Computed values

Nb2MoAl (P4/mmm)
functional: DFT (PBEsol)
cell volume per atom: 16 Å3/atom

Li3NbS2Se2 (Cmm2), +1.6% biaxial strain in the (100) plane
functional: r2SCANh
calculated smallest valence-to-conduction band gap at the same k-point: 3.719 eV

Ca2AlBiO6 (I4/m)
functional: OFR2
effective mass of electrons: 0.37 m₀

MnCu3Te2Se2 (Cmm2)
functional: DFT (PBEsol)
remark: without LO-TO splitting
maximum zone-center phonon frequency (no LO-TO splitting): 282 cm^-1

orthorhombic SnO (#64), 6 GPa
functional: PET-OMat-S+D3(BJ) (machine-learned potential)
remark: doubtful: it relaxed to a cell whose proportions differ from the given one's by over 8%
cell volume per atom: 15 Å3/atom
experiment: SnO (P4/nmm) at ambient pressure: volume = 18.13 Å³/atom (296 K, diffraction)

monoclinic WTiSSe3 (#12), 1 GPa
functional: rev-vdW-DF2
cell volume per atom: 20 Å3/atom

trirutile MgTa2O6, (001) biaxial strain, ε = -1.5%
functional: r2SCAN meta-GGA
cell volume per atom: 11 Å3/atom
experiment: unstrained MgTa2O6 (P42/mnm): volume = 11.38 Å³/atom (diffraction)

MnFe6Ge6 (Immm)
functional: PBEsol+DMFT
maximum dynamically screened moment of a d shell in the paramagnetic state: 3.641 Bohr magnetons
largest equal-time local magnetic moment of any d shell: 3.766 Bohr magnetons

rhombohedral Mg2Hg2STe3 (#160)
functional: SevenNet-l3i5 (machine-learned potential)
arithmetic mean of the Voigt and Reuss shear moduli: 12.46 GPa
E_Hill: 33.26 GPa
C11: 54.14 GPa
C12: 26.34 GPa
C13: 21.30 GPa
C33: 56.63 GPa

orthorhombic HNiS2 (#31)
functional: r2SCAN+rVV10
mean density of states in a window of roughly ±0.2 eV centred on EF: 0.220 states/eV per atom

orthorhombic Sc6Zn5Al (#65)
functional: DFT (PBEsol)
cell volume per atom: 18 Å3/atom

monoclinic SrYLuF8 (#12)
functional: DFT (PBEsol)
remark: doubtful: the cells may differ in a second way, such as a distortion that only some of them made, so their differences needn't come from the stated change
energy per atom referenced to the C2 atomic arrangement: -2.088 meV atom⁻¹

La3Co2O7 (I4/mmm)
functional: r2SCAN-L
remark: doubtful
total magnetic moment per atom: 0.1 μ_B/atom

trigonal CsKGe2P2 (#156)
functional: r2SCAN meta-GGA
formation energy: -0.3 eV atom⁻¹

cubic HfFe2 (#227)
functional: HISS
total magnetic moment per atom: 1.3 μ_B/atom
experiment: saturation moment per atom = 0.973 μB (MgCu2 type)

triclinic NaLa2TlSe3S (#1)
functional: DFT (PBEsol)
cell volume per atom: 29 Å3/atom

hexagonal BI3 (#176), 8 GPa
functional: B3LYP
calculated smallest valence-to-conduction band gap at the same k-point: 3.142 eV

rhombohedral NaUO4 (#166), (0001) biaxial strain, ε = +2.4%
functional: OFR2
mean density of states in a window of roughly ±0.2 eV centred on EF: 0.447 states/eV per atom
elastic strain energy: 13.49 meV atom⁻¹
mean in-plane normal stress in the tension-positive convention: 6.601 GPa

monoclinic PbAl2O4 (#11)
functional: HSE06 hybrid DFT
calculated band gap: 3.9 eV

stannite Cu2HgSnSe4 (#121), biaxially strained by +2% in the (001) plane, cell otherwise fixed
functional: HSE06 hybrid DFT
calculated smallest valence-to-conduction band gap at the same k-point: 0.207 eV
experiment: unstrained Cu2HgSnSe4 (stannite, I-42m): band gap = 0.17 eV (300 K, direct)

Ru2CoAl4 (P4/mmm)
functional: WC
cell volume per atom: 14 Å3/atom

orthorhombic Fe3Al2 (#43), (010) biaxial strain, ε = -0.8%
functional: DFT (PBEsol)
a-axis length: 8.488 angstrom
lattice parameter b: 12.32 angstrom
cell length c: 4.568 angstrom
theoretical density: 6.158 g/cm³
mean nearest-neighbour distance: 2.435 angstrom
smallest first-neighbour distance of aluminum: 2.459 angstrom

CO2 (Pbcn)
functional: B1WC
calculated band gap: 8.3 eV

tetragonal Ti2Fe2RhCuAl2 (#115)
functional: HSE06 hybrid DFT
remark: doubtful
mean density of states in a window of roughly ±0.2 eV centred on EF: 0.311 states/eV per atom